Simulation summary

Compound  Space group  Case  Theory  Remark  Result  measured
wurtzite aluminum antimonide(101̄0) slab  -  slab thickness = 3.8 Å  PBE  -  specific surface energy 0.42 J/m2  -
HfTe₂ (hafnium ditelluride)  P3̄m1, no. 164  ultrathin sheet, 4 ML  r2SCAN  -  DOS near E_F (about ±0.2 eV) 0.215 states/eV per atom  -
layered LiMoO₂(112̄0) slab  R3̄m, no. 166  slab thickness = 8.3 Å  LDA  -  DOS near E_F (about ±0.2 eV) 0.334 states/eV per atom  -
Si3Ge2Sn  P3m1  In substituting for Sn, 1 in 4  LDA  -  DOS near E_F (about ±0.4 eV) 0.102 states/eV per atom  -
TaMoS2Se2  R3m  P substituting for Se (next to 3 Mo), 1 in 8  PBE+D3(BJ)  -  unit-cell parameter a 3.293 Å; c 35.87 Å; mean distance between the dopant and its 3 nearest neighbours 2.441 Å; lattice volume change on a per-atom basis -1.279 %  -
FeMnNi₂(100) slab  I4̄m2, no. 119  slab thickness = 3.6 Å  r2SCAN  -  WF 4.01 eV  -
CoAs (cobalt arsenide)  Pnma, no. 62  Sn_As, site fraction 1/16  r2SCAN+rVV10  doubtful: the average over energy may be far from the value at the Fermi level itself, and can even change the other way  spin polarisation in the vicinity of the Fermi level 22.31 %  -
Ge₂MoSi₂W  P4mm, no. 99  Ga_Ge (next to 1 Mo, 5 Si and 4 W), 6.25% Ga doping  PBE  -  DOS near E_F (about ±0.4 eV) 0.192 states/eV per atom  -
AlAs₃Ga₄P₂(112̄0) slab  R3m, no. 160  slab thickness = 5.9 Å  optB88-vdW  doubtful: it includes the strain energy of another functional's geometry  specific surface energy 0.84 J/m2  -
ordered Ge₀.₇₅Si₀.₂₅  P6₃mc, no. 186  Sb_Si, site fraction 1/8  MS2  doubtful: it includes the strain energy of another functional's geometry  substitution energy E_sub 0.83 eV  -
ordered Cd₀.₅Zn₀.₅Se(010) slab  Pmc2₁, no. 26  slab thickness = 7.2 Å  LDA  -  ionization potential 5.67 eV  -
Sr2PbO4-type cadmium stannate(010) slab  -  slab thickness = 10.0 Å  PBEsol  -  EA 5.27 eV  -
AlGaNP  P3m1, no. 156  -  PBEsol  doubtful  isotropic shear modulus μ (Hill approximation) 54.66 GPa; Young's modulus (Voigt–Reuss–Hill average) 140.6 GPa; elastic stiffness constant C11 169.9 GPa; elastic stiffness constant C12 75.39 GPa; elastic stiffness constant C13 60.50 GPa; elastic stiffness constant C33 267.8 GPa  -
O₆SnSr₂Ti(100) slab  I4/m, no. 87  slab thickness = 5.6 Å  PBE  doubtful: it includes the strain energy of another functional's geometry  specific surface energy 0.83 J/m2  -
Mg₅S₆Zn  Cmmm, no. 65  V_S⁰ (site 2 of 4), cell size N_atoms = 24  PBEsol  -  avg. 1NN radial relaxation around the defect (+ outward, − inward) -0.068 Å; max. displacement of host atoms 1.097 Å  -
BaO₉SnSr₂Zr₂  Cmmm, no. 65  -  r2SCAN  -  effective mass of electrons 0.88 m_e  -
AlBN₂  P3m1, no. 156  B_Al⁰, relative to the pure elements, supercell of 36 atoms  LDA  doubtful: it includes the strain energy of another functional's geometry  formation enthalpy 0.26 eV  -
Li2PtOsO6  R-3  neutral Li vacancy, 40-atom cell  PBEsol  -  DOS near E_F (about ±0.4 eV) 0.398 states/eV per atom  -
γ-CuTi(100) slab  P4/nmm, no. 129  slab thickness = 7.7 Å  PET-OMAD-S (machine-learned potential)  -  specific surface energy 2.28 J/m2  -
NbSSe  -  ultrathin sheet  HSE03  -  calculated band gap E_g 0.00 eV  -
As₂MgSn  R3m, no. 160  -  PBE  -  unit-cell parameter a 4.337 Å; c 21.05 Å; volumetric mass density 4.255 g/cm³; average nearest-neighbor distance 2.612 Å; separation of the closest pair of atoms 2.564 Å  -
AuCuSn₂(101̄0) slab  P3̄m1, no. 164  slab thickness = 7.5 Å  PBEsol  -  WF 4.18 eV  -
Ge3Si4  R3m  P substituting for Si (site 3 of 8), 12.5% P  PBEsol  -  unit-cell parameter a 3.929 Å; c 65.64 Å; mean distance between the dopant and its 4 nearest neighbours 2.322 Å; lattice volume change on a per-atom basis -1.125 %  -
Hf₂S₆Zr  C2/m, no. 12  ultrathin sheet, number of layers: 1  PBE+D3(BJ)  -  EA 5.22 eV  -
AsIn₆P₅  C222, no. 21  -  PBEsol  -  unit-cell parameter a 5.904 Å; b 17.70 Å; c 5.904 Å  -
Janus SnSSe  P3m1  -  LDA  -  calculated lowest direct bandgap 1.101 eV  -
A7 antimony(112̄0) slab  -  slab thickness = 8.7 Å  PBE  -  calculated band gap E_g 0.00 eV  bulk Sb (amorphous): band gap 0.1 eV
PdPtSTe  Pmm2, no. 25  -  PBEsol  -  bulk modulus K 98 GPa  -
ordered Hf₀.₅Zr₀.₅O₂  P2₁/m, no. 11  -  revPBE  -  calculated lowest direct bandgap 4.241 eV  -
CN₃Zr₄  P4/mmm, no. 123  V_Zr⁰ (site 2 of 3), 32-atom supercell at +2.4% equibiaxial strain parallel to (001), pure elements as reservoirs  PBEsol  doubtful  formation enthalpy 5.22 eV  -
ordered MoS₁.₅Se₀.₅  Cm, no. 8  ultrathin sheet, 2 ML  SCAN  doubtful  EA 4.78 eV  -
1T-titanium diselenide  -  -  r2SCAN+rVV10  -  calculated band gap E_g 0.00 eV  band gap 0.07 eV